Calculated properties

ScGa₂AlO₆ (space group R3, no. 146), -1% biaxial strain in the (0001) plane | DFT-PBEsol | strain component in the direction normal to (0001): 0.788 %
La₃Ge₇ (space group Cmmm, no. 65) | DFT-PBEsol | V/N: 23 Å^3/atom
AlNbO₂Se₂ (space group Cmmm, no. 65) | DFT-PBE | density of electronic states g(E) within roughly 0.2 eV on either side of the Fermi level: 0.402 states/eV per atom
ordered Sc₀.₅In₀.₅N (space group I4₁/amd, no. 141) | WC (remark: doubtful: it includes the strain energy of another functional's geometry) | structural energy difference relative to the R3̄m form: 24.76 meV atom⁻¹
Sn₂Ge₂P₂IBr, two-dimensional crystal | DFT (r2SCAN) (remark: doubtful) | VBM depth below vacuum: 5.4 eV
CoPd₂NiGe₄ (space group Pm, no. 6) | DFT (LDA) | a-axis length: 5.503 Å | unit-cell parameter b: 3.397 Å | lattice parameter c: 5.998 Å | density: 9.196 g/cm³ | average nearest-neighbour interatomic distance: 2.371 Å | lattice angle β of the conventional cell: 90.15 degrees
ordered Sn₀.₂Si₀.₈C (space group Cm, no. 8), +1% uniaxial strain along [010] | GFN1-xTB (tight binding) | theoretical direct band gap: 2.098 eV
ordered AlP₀.₅As₀.₅ (space group P3m1, no. 156) | DFT-PBE (remark: doubtful) | conduction-band effective mass: 0.33 m_0
tetragonal strontium disilicide, +0.75% biaxial strain in the (001) plane | PET-OMAD-S (machine-learned potential) | V/N: 22 Å^3/atom; vs expt.: unstrained SrSi2 (I41/amd): volume 22.63 Å³/atom (diffraction)
W₂MoReS₈ (space group P6̄m2, no. 187) | DFT (r2SCAN) (remark: doubtful: it includes the strain energy of another functional's geometry) | enthalpy of formation: -0.8 eV per atom
ScInO₃ (space group R32, no. 155) | SevenNet-l3i5 (machine-learned potential) | lowest zone-center optical phonon frequency (negative if imaginary): 148.6 cm-1
TiO2 (space group Fd-3m) | CHGNet 0.3.0 (machine-learned potential) | polycrystalline longitudinal sound velocity: 6.892 km/s | isotropic aggregate V_S: 3.660 km/s | elastic-constant Debye temperature T_D: 523.5 K; vs expt.: TiO2 (phase not stated): longitudinal speed of sound 9.15 km/s (298 K); TiO2 (rutile, P42/mnm): transverse speed of sound 5.076 km/s (single crystal, 298 K, Hill average from single-crystal constants, Brillouin scattering), Debye temperature 740 K (298 K, calorimetric, heat capacity)